At the SevenNet-0 (machine-learned potential) level, Mn3Al3SiGe2 (Fmm2) shows a B_0 of 147 GPa.

At the PBEsol level, the point defect Te_{I} in a sheet of Ca2MnI6 (substituted fraction x = 1/24) (remark: doubtful) shows an ionization potential of 5.7 eV.

At the SevenNet-0 (machine-learned potential) level, the point defect Si_{Ga} (site 4 of 4) in Ga6AsSb5 (R3) (substituted fraction x = 1/12) shows a substitution energy E_sub of 0.7 eV.

At the r2SCAN level, the neutral point defect Ag_{Cu} in Pt9AgCu2 (P4/mmm) (supercell of 48 atoms) shows a density of electronic states g(E) within roughly 0.4 eV on either side of the Fermi level of 0.788 states/eV per atom.

At the HSE03 level, a (110)-oriented β-BaZrF6 surface (film thickness 6.3 Å) shows an EA of 1.2 eV.

At the HSE06 level, PdAu (C2/m) shows a density of electronic states g(E) within roughly 0.4 eV on either side of the Fermi level of 0.466 states/eV per atom.

At the PBEsol level, SrY2O4 (Fd-3m) shows a static dielectric constant of 14. Measurements on SrY2O4 (Pnma) find a static permittivity of 15.4 (polycrystal, microwave measurement at 11 GHz).

At the r2SCAN level, a (100) thin film of BiAlO3 (thickness t ≈ 8 Å (ordered-cell indices), Y substitution at the outermost Bi sites) shows an EA of 3.0 eV.

At the r2SCAN level, a (010)-oriented MnZnF4 surface (P21/c) (film thickness 9.6 Å) (remark: not the ground state) shows an EA of 4.1 eV.

At the r2SCAN level, HfTi5Nb2N8 (I4/mmm) shows a density of electronic states g(E) within roughly 0.4 eV on either side of the Fermi level of 0.434 states/eV per atom, a shear modulus (VRH average) of 190.8 GPa, a Young's modulus (Voigt–Reuss–Hill average) of 471.7 GPa, an elastic tensor component C11 of 537.3 GPa, an elastic tensor component C12 of 226.6 GPa and an elastic tensor component C13 of 127.2 GPa.

According to r2SCAN+rVV10, Ge substituting for Ga (9-fold site) in MnGa5 (I4/mcm) (1 in 20) has a density of electronic states g(E) within roughly 0.4 eV on either side of the Fermi level of 0.426 states/eV per atom, a degree of spin polarisation around E_F of -48.12 % and a highest spin moment of any atom of 2.801 Bohr magnetons.

At the vdW-DF level, the point defect Li_{Cd} in NaTlCdTe2 (C2/m) (substituted fraction x = 1/6) shows a computed largest energy gap near the Fermi level of 1.226 eV and a computed HOMO-LUMO energy gap ΔE_HL of 0.000 eV.

At the r2SCAN level, Zn substituting for Ru in NbRu2Al (Fm-3m) (1 in 16) shows a density of electronic states g(E) within roughly 0.4 eV on either side of the Fermi level of 0.157 states/eV per atom.

At the BEEF-vdW level, a (010)-oriented Pt5Cu surface (Cmmm) (film thickness 5.8 Å) shows a surface energy γ of 1.7 J/m².

According to r2SCAN, a (001)-oriented Co8Cu surface (I4/mmm) (film thickness 5.2 Å) has a WF of 4.5 eV.

At the PET-OMat-S (machine-learned potential) level, Sc3Rh2In3 (P-62m) shows a mean atomic volume of 20 Å3/atom.

According to PBEsol, ZrNi3Zn2 (P-3m1) has an E_f of -0.3 eV per atom.

According to WC, the point defect Cd_{Ti} in TiCoGe (P31m) (substituted fraction x = 1/9) has a density of electronic states g(E) within roughly 0.4 eV on either side of the Fermi level of 0.795 states/eV per atom, a total magnetization of the cell of 0.011 Bohr magnetons and a highest spin moment of any atom of 0.006 Bohr magnetons.

According to TM, a (110)-oriented Y2Pd2Cu3 surface (C2/m) (film thickness 7.7 Å) has a WF of 3.3 eV.

At the mBEEF level, the neutral point defect V_{Zn} in AlB2-type ScZn2 (supercell of 36 atoms) shows a density of electronic states g(E) within roughly 0.4 eV on either side of the Fermi level of 0.669 states/eV per atom.

According to r2SCAN, a (100)-oriented MgScZr surface (I4mm) (film thickness 8.0 Å) has a nearest-neighbor distance averaged over all atoms of 3.083 angstrom, a slab thickness between the outermost nuclei of 6.522 angstrom and a minimum atomic pair distance r_min of 3.016 angstrom.

At the PET-MAD-S 1.6+D3(BJ) (machine-learned potential) level, a 2D sheet of Bi2PoSe2 (R3m) (2-layer-thick film) shows an energy of cleavage of 0.5 J/m².

At the PBEsol level, the neutral point defect V_{Hf} (site 2 of 4) in a sheet of Hf4S7Se (supercell of 36 atoms) shows a vertical height h between the lowest and highest atoms of 3.443 angstrom.

At the BEEF-vdW level, a (100)-oriented YZnSbO surface (P4/nmm) (film thickness 4.0 Å) (remark: doubtful: it includes the strain energy of another functional's geometry) shows a surface energy γ of 0.6 J/m².